First-principles data

| Formula | Space group | Functional | Result | lab value |
|---|---|---|---|---|
| AlCo5Ga2Ti3 | P3m1, trigonal | PBE | heat of formation -0.54 eV per atom | - |
| silicon dioxide (SiO2) | Ama2, orthorhombic | PBE | density ρ 2.12 g cm⁻³; energy relative to competing phases 2 meV atom⁻¹; E_coh 6.39 eV per atom | SiO2 (hexagonal): density = 2650 kg/m³ (298 K); SiO2 (phase not stated): cohesive energy = 6.43 eV per atom (heats of formation) |
| InTaN2 | I-42d | r²SCAN | magnetization M 0.00 Bohr magnetons per atom | - |
| F6FeMnRb | Imma, orthorhombic | r2SCAN+U | magnetization M 0.00 Bohr magnetons per atom | - |
| Ba2PtSe6Ti | P-3m1, trigonal | r2SCAN+rVV10 | magnetization M 0.00 Bohr magnetons per atom | - |
| Co4NiPt | P-6, hexagonal | PBE | μ0H_a (PBE) 2.6 T; hardness parameter κ calculated with PBE 0.98; theoretical limit of the maximum energy product (BH)_max in PBE 349 kJ/m³; magnetic polarisation J (μ_0M) from DFT-PBE 1.32 T | - |
| thallium(I) hexafluorophosphate (TlPF6) | Fm-3m, cubic | r²SCAN | heat of formation -2.66 eV per atom | - |
| rhombohedral lanthanum gallium oxide | R-3c, rhombohedral | HSE06 | calculated Eg (direct) 5.62 eV; density ρ 7.25 g cm⁻³; energy relative to competing phases 12 meV atom⁻¹ | LaGaO3 (Pnma): band gap = 4.4 eV; LaGaO3 (perovskite, Pnma): density = 7.208 g/cm³ (from unit-cell volume) |
| NiPdTe2 | P-3m1 | r2SCAN+rVV10 | density ρ 8.83 g cm⁻³; energy relative to competing phases 38 meV atom⁻¹; E_coh 3.85 eV per atom; total DOS at the Fermi energy 0.57 per eV per atom | - |
| Cl5Cs4 | Cmmm, orthorhombic | PBE | magnetization M 0.00 Bohr magnetons per atom | - |
| Mn11O24Si | Cmmm, orthorhombic | r2SCAN+U | K0 253 GPa | - |
| AsMnNaO4 | Pc, monoclinic | r2SCAN+U | magnetization M 0.00 Bohr magnetons per atom | - |
| RaThCl6 | Fdd2 | PBE | magnetization M 0.00 Bohr magnetons per atom | - |
| CaGe2Pd2 | I4/mmm, tetragonal | r²SCAN | magnetization M 0.00 Bohr magnetons per atom | - |
| barium zinc fluoride (BaZnF4) | I41/a, tetragonal | HSE06 | V/N 16.9 Å3/atom | BaZnF4 (Cmc21): volume = 14.79 Å³/atom (50 K, diffraction) |
| Al2MgN4Zr | I-4, tetragonal | HSE06 | calculated Eg 4.39 eV | - |
| MnTh3Sb3N3 | P4/nmm | r²SCAN | magnetization M 0.00 Bohr magnetons per atom | - |
| Cu2GeTe2 | R-3m, rhombohedral | rev-vdW-DF2 | magnetization M 0.00 Bohr magnetons per atom | - |
| Cs2Pb2Pd3Tl3 | R-3m, rhombohedral | r²SCAN | density ρ 8.60 g cm⁻³; energy relative to competing phases 42 meV atom⁻¹; E_coh 2.81 eV per atom; total DOS at the Fermi energy 0.62 per eV per atom | - |
| O6Pa2Sr | P3112, trigonal | r²SCAN | heat of formation -3.84 eV per atom | - |
| Ti9N | C2/m | r²SCAN | heat of formation -0.41 eV per atom | - |
| BrEuH2O2 | P21/m, monoclinic | r2SCAN+rVV10 | density ρ 5.72 g cm⁻³; energy relative to competing phases -43 meV atom⁻¹; E_coh 4.33 eV per atom; total DOS at the Fermi energy 0.28 per eV per atom | - |
| KFe2Se3 | Cmcm | r2SCAN+rVV10 | density ρ 4.29 g cm⁻³; energy relative to competing phases -25 meV atom⁻¹; E_coh 3.90 eV per atom | - |
| pyrite-type manganese diselenide | - | HSE06 | calculated Eg (direct) 2.01 eV; density ρ 5.25 g cm⁻³ | - |